Simulation summary

formula & symmetry & system & method & remark & result & experiment \\
\hline
W$_{2}$Mo$_{2}$Se$_{7}$Te & P3m1 & - & PBE+D3(BJ) & - & a 3.304 Å; unit-cell parameter c 25.77 Å; D$_{calc}$ 8.451 g/cm³; average nearest-neighbor distance 2.547 Å & - \\
CoNi$_{2}$WO$_{6}$ & R3 & - & DFT-PBE & - & a 5.057 Å; unit-cell parameter c 14.17 Å; D$_{calc}$ 7.240 g/cm³; average nearest-neighbor distance 1.956 Å; minimum first-shell coordination distance d$_{min}$ of W 1.893 Å; distance from tungsten to the furthest atom in its first coordination sphere 2.022 Å & - \\
Ti$_{2}$CoNiSi$_{2}$ & Amm2 & +3% biaxial strain in the (010) plane & DFT-PBEsol & - & a 7.539 Å; unit cell dimension b 10.15 Å; unit-cell parameter c 6.175 Å; D$_{calc}$ 5.681 g/cm³; average nearest-neighbor distance 2.400 Å; minimum first-shell coordination distance d$_{min}$ of Co 2.287 Å & - \\
monoclinic LaO₈ScTa₂ & Cm & - & DFT-PBE & - & a 15.25 Å; unit cell dimension b 3.923 Å; unit-cell parameter c 5.594 Å; D$_{calc}$ 6.707 g/cm³; average nearest-neighbor distance 1.991 Å; conventional-cell β 94.64 deg & - \\
TiCu & P-6m2 & - & DFT (LDA) & - & a 2.606 Å; unit-cell parameter c 4.481 Å; D$_{calc}$ 7.018 g/cm³; average nearest-neighbor distance 2.606 Å & TiCu (amorphous): density = 6.25 g/cm³ \\
ScNbZr2H6 & Amm2 & at 1.5 GPa & rVV10 & - & a 5.736 Å; unit cell dimension b 2.989 Å; unit-cell parameter c 12.02 Å; D$_{calc}$ 5.261 g/cm³; average nearest-neighbor distance 1.982 Å & - \\
HfW$_{2}$CN$_{2}$ & P3m1 & at 9 GPa & DFT-r2SCAN & - & a 3.039 Å; unit-cell parameter c 7.884 Å; D$_{calc}$ 15.43 g/cm³; average nearest-neighbor distance 2.155 Å; minimum first-shell coordination distance d$_{min}$ of Hf 2.197 Å; distance from hafnium to the furthest atom in its first coordination sphere 2.219 Å & - \\
InGaSnO$_{5}$ & P2/m & -3% biaxial strain in the (001) plane & DFT-PBE & - & a 10.73 Å; unit cell dimension b 3.161 Å; unit-cell parameter c 12.35 Å; D$_{calc}$ 6.133 g/cm³; average nearest-neighbor distance 1.957 Å; minimum first-shell coordination distance d$_{min}$ of Sn 1.999 Å & - \\
Mn$_{5}$O$_{8}$ & C2/m & -1% biaxial strain in the (001) plane & DFT-PBEsol & doubtful: this method may have relaxed the cell to another structure than the given one & a 9.470 Å; unit cell dimension b 5.602 Å; unit-cell parameter c 4.887 Å; D$_{calc}$ 5.216 g/cm³; average nearest-neighbor distance 1.883 Å; minimum first-shell coordination distance d$_{min}$ of Mn 1.854 Å & Mn5O8 (C2/m): a = 10.325 Å (9 K, neutron powder diffraction, on the paper's own axes); unstrained Mn5O8 (monoclinic, C2/m): density = 4.85 g/cm³ (293 K) \\
VNbO$_{4}$ & Cmmm & +1% biaxial strain in the (001) plane & DFT-PBEsol & - & a 6.634 Å; unit cell dimension b 6.727 Å; unit-cell parameter c 2.928 Å; D$_{calc}$ 5.283 g/cm³; average nearest-neighbor distance 1.979 Å; minimum first-shell coordination distance d$_{min}$ of V 1.963 Å & - \\
CaRh$_{2}$O$_{4}$ & Fd$\bar{3}$m & +1.5% uniaxial strain along [111] & DFT-PBE & - & a 8.992 Å; D$_{calc}$ 5.663 g/cm³; average nearest-neighbor distance 2.111 Å; minimum first-shell coordination distance d$_{min}$ of Rh 2.087 Å; distance from rhodium to the furthest atom in its first coordination sphere 2.095 Å; mean strain normal to the load axis -0.501 % & - \\
SnSi$_{3}$C$_{4}$ & Amm2 & -1.6% uniaxial strain along [100] & DFT-PBEsol & - & a 3.148 Å; unit cell dimension b 6.415 Å; unit-cell parameter c 9.130 Å; D$_{calc}$ 4.521 g/cm³; average nearest-neighbor distance 1.909 Å; minimum first-shell coordination distance d$_{min}$ of Sn 2.067 Å & - \\
ScCu$_{2}$GaO$_{4}$ & P$\bar{3}$m1 & at 12 GPa & DFT-PBEsol & - & a 2.994 Å; unit-cell parameter c 11.31 Å; D$_{calc}$ 5.784 g/cm³; average nearest-neighbor distance 1.851 Å; minimum first-shell coordination distance d$_{min}$ of O 1.791 Å; distance from oxygen to the furthest atom in its first coordination sphere 1.984 Å & - \\
LiScMn2O4 & Pmmm & - & DFT-PBE & - & a 3.706 Å; unit cell dimension b 3.814 Å; unit-cell parameter c 5.953 Å; D$_{calc}$ 4.456 g/cm³; average nearest-neighbor distance 2.000 Å & - \\
CuBiOTe & P4/nmm & -0.5% biaxial strain in the (001) plane & DFT-r2SCAN & - & a 4.010 Å; unit-cell parameter c 9.691 Å; D$_{calc}$ 8.868 g/cm³; average nearest-neighbor distance 2.499 Å; minimum first-shell coordination distance d$_{min}$ of Bi 2.351 Å; distance from bismuth to the furthest atom in its first coordination sphere 2.351 Å & unstrained CuBiOTe (P4/nmm): a = 4.042, c = 9.532 Å (powder XRD) \\
PbZrO$_{3}$ & P4mm & - & DFT-r2SCAN & - & a 4.134 Å; unit-cell parameter c 4.281 Å; D$_{calc}$ 7.863 g/cm³; average nearest-neighbor distance 2.135 Å & PbZrO3 (Pbam): density = 8.3 g/cm³ \\
Cu & - & - & DFT-PBE & - & a 3.632 Å; D$_{calc}$ 8.811 g/cm³; average nearest-neighbor distance 2.568 Å & a = 3.615 Å (face-centered cubic, 300 K), density = 8.9 g/cm³ (fcc, 298 K) \\
CrFeBr$_{6}$ & - & isolated sheet & DFT-PBEsol & - & a 6.366 Å; average nearest-neighbor distance 2.479 Å; thickness d from the bottommost to the topmost atom 2.871 Å & - \\
Ni$_{2}$Cu$_{3}$ & R$\bar{3}$m & +1% uniaxial strain along [0001] & DFT-PBEsol & - & a 2.475 Å; unit-cell parameter c 30.85 Å; D$_{calc}$ 9.374 g/cm³; average nearest-neighbor distance 2.475 Å; minimum first-shell coordination distance d$_{min}$ of Cu 2.475 Å; distance from copper to the furthest atom in its first coordination sphere 2.538 Å & - \\
MgZn$_{7}$S$_{8}$ & P3m1 & +3% biaxial strain in the (0001) plane & DFT-PBE & - & a 7.974 Å; unit-cell parameter c 6.220 Å; D$_{calc}$ 3.580 g/cm³; average nearest-neighbor distance 2.379 Å; minimum first-shell coordination distance d$_{min}$ of S 2.366 Å; distance from sulfur to the furthest atom in its first coordination sphere 2.474 Å & - \\
ScAlN$_{2}$ & P3m1 & -1.5% biaxial strain in the (0001) plane & DFT-PBE & - & a 3.291 Å; unit-cell parameter c 5.287 Å; D$_{calc}$ 3.348 g/cm³; average nearest-neighbor distance 1.947 Å; minimum first-shell coordination distance d$_{min}$ of Al 1.895 Å; distance from aluminum to the furthest atom in its first coordination sphere 1.974 Å & - \\
B2AsSb & P3m1 & -1.6% biaxial strain in the (0001) plane & DFT-PBE & - & a 3.495 Å; unit-cell parameter c 5.896 Å; D$_{calc}$ 5.810 g/cm³; average nearest-neighbor distance 2.120 Å; minimum first-shell coordination distance d$_{min}$ of As 2.082 Å; distance from arsenic to the furthest atom in its first coordination sphere 2.130 Å & - \\
RuNiSi4 & R-3m & at 1.5 GPa & DFT-PBEsol & - & a 3.850 Å; unit-cell parameter c 19.32 Å; D$_{calc}$ 5.465 g/cm³; average nearest-neighbor distance 2.344 Å; minimum first-shell coordination distance d$_{min}$ of Ru 2.399 Å; distance from ruthenium to the furthest atom in its first coordination sphere 2.438 Å & - \\
Ta2PdS6 & C2/m & - & PBE+D3(BJ) & - & a 11.58 Å; unit cell dimension b 3.247 Å; unit-cell parameter c 9.843 Å; D$_{calc}$ 6.532 g/cm³; average nearest-neighbor distance 2.401 Å; conventional-cell β 114.8 deg & a = 11.787, b = 3.272, c = 9.971 Å (diffraction, on the paper's own axes) \\